Calculated properties

body-centered cubic Rb by rev-vdW-DF2 → cell volume per atom 85.3 Å³ per atom; vs expt.: volume = 88.23 Å³/atom (77 K, diffraction)
MgZnO2 [Pmn21] by SevenNet-0+D3(BJ) (machine-learned potential) → cell volume per atom 12.0 Å³ per atom
Sr2OCl2 [Cmmm], at 3 GPa by PET-OMAD-S (machine-learned potential) → cell volume per atom 21.8 Å³ per atom
TaNb₃N₄ [Pmm2], (001) in-plane biaxial strain of -3% by PBE → cell volume per atom 10.3 Å³ per atom
Sn₂Pb₃Si₃ [P3m1] by LDA → cell volume per atom 26.8 Å³ per atom
cubic CsPbBr₃, +0.8% [111] uniaxial strain by PBEsol → cell volume per atom 42.2 Å³ per atom; vs expt.: unstrained CsPbBr3 (Pm-3m): volume = 40.45 Å³/atom (diffraction)
Ru₂PtNiAl₄ [P4/mmm] by PBEsol → cell volume per atom 13.1 Å³ per atom
GaAlAs₂ [P3m1] by PET-OMat-S (machine-learned potential) → cell volume per atom 23.7 Å³ per atom